compound; space group; case; observed; functional; remark; result
trigonal Al5GaN4P2; P3m1, No. 156; -; -; PBEsol; without LO-TO splitting; highest phonon wavenumber at q = 0 (without LO–TO splitting) 709 cm⁻¹
monoclinic TiZrSe2Te2; P2/m, No. 10; -; -; PET-OMat-S (machine-learned potential); doubtful: it includes the strain energy of another functional's geometry; E_f -1.00 eV per atom
rhombohedral TaLi3SSe3; R3m, No. 160; -; -; TM; doubtful: it includes the strain energy of another functional's geometry; E_f -1.04 eV per atom
rhombohedral MoNbCN; R3m, No. 160; at a pressure of 10 GPa; -; LDA; -; atomic volume 10.2 Å3/atom
tetragonal ZnMg3O4; P4/nmm, No. 129; biaxially strained by -2.25% in the (001) plane, cell otherwise fixed; -; DD-RSH-CAM; -; calculated lowest direct bandgap 7.403 eV
YCuSe2; R-3m; -; -; PBEsol+U; -; average electron effective mass 0.64 m_e
tetragonal Ga4PAs2Sb; P-4m2, No. 115; -; -; r2SCAN; without LO-TO splitting; highest phonon wavenumber at q = 0 (without LO–TO splitting) 344 cm⁻¹
tetragonal AgYTe2; P-421m, No. 113; -; density = 6.45 g/cm³ (tetragonal, AgGdTe2 type, X-ray), a = 7.149, c = 4.593 Å (low-temperature tetragonal, powder XRD); r2SCAN; -; "ρ 6.266 g/cm³; mean NN distance 2.931 Å; a 7.163 Å; lattice parameter c 4.669 Å; mean Te–neighbor distance (5 nearest neighbors) 3.007 Å"
triclinic Ag2BaGeSSe3; P1, No. 1; ε_[100] = -2%, uniaxial; -; HSE06; -; "longest S–X distance (X = first-shell neighbor) 2.764 Å; mean transverse normal strain 0.615 %"
Zr2TiAg3Zn3In3; Cmm2; -; -; HSE06; -; calculated bandgap 0.00 eV
monoclinic Zn2MgPBr3; Pm, No. 6; -; -; PBEsol; -; E_f -0.89 eV per atom
hexagonal AlPtHf; P63/mmc, No. 194; keeping the TiPtAl lattice; -; SevenNet-0 (machine-learned potential); -; softest optical mode frequency at q = 0 (negative if unstable) 61.30 cm⁻¹
monoclinic BiIn2SbS2; Cm, No. 8; ε_[010] = -1%, uniaxial; -; HSE06+D3(BJ); -; softest optical mode frequency at q = 0 (negative if unstable) 47.65 cm⁻¹
orthorhombic Cd2ZnBeSeTe3; Amm2, No. 38; -; -; PBEsol; -; "longitudinal sound speed in the polycrystalline material 3.704 km/s; transverse elastic wave velocity in the polycrystal 1.915 km/s; Debye temperature (elastic) 210.7 K"
trigonal Ga3N2As; P3m1, No. 156; (10-10) biaxial strain, ε = +1%; -; PBEsol; -; atomic volume 14.7 Å3/atom
HfMoSe2Te2; P3m1; -; -; r2SCAN; -; DOS near E_F (about ±0.2 eV) 0.314 states/eV per atom
Sc6SiGeC2; Fm-3m; +0.8% biaxial strain in the (001) plane; -; HSE06; -; calculated bandgap 0.00 eV
Hf2PdN; R-3m; -; -; PBEsol; doubtful: two programs disagree under PBEsol; E_f -1.17 eV per atom
hexagonal GaAlY; P-6m2, No. 187; -; -; LDA; doubtful: it relaxed to a cell whose proportions differ from the given one's by over 8%; bulk modulus K 86 GPa
monoclinic Pd3Hg2; C2/m, No. 12; keeping the Hg2Ag3 lattice; -; r2SCAN; -; softest optical mode frequency at q = 0 (negative if unstable) 44.95 cm⁻¹
SrAlSnH; P3m1; -; -; PBEsol; doubtful; "average electronic part of the relative permittivity 15.19; isotropically averaged refractive index n(λ → ∞) 3.898"
monoclinic NbTiB2; Pm, No. 6; -; -; SevenNet-l3i5 (machine-learned potential); -; "highest Gamma-point phonon wavenumber of the calculated cell 584.1 cm⁻¹; ΔH_mix relative to NbB (Cmcm) and TiB (Cmcm) -6.173 meV/atom"
orthorhombic Pd2AuNi5; Cmmm, No. 65; -; -; PET-OMat-S (machine-learned potential); -; E_f 0.06 eV per atom
rhombohedral SnGeSi8; R3m, No. 160; -; -; r2SCAN; -; E_f 0.07 eV per atom